Simulation summary

TlSe-type thallium indium disulfide by HSE06 -> calculated band gap 1.53 eV; vs experimental value: TlInS2 (monoclinic layered, C2/c): band gap = 2.23 eV (300 K, optical measurements)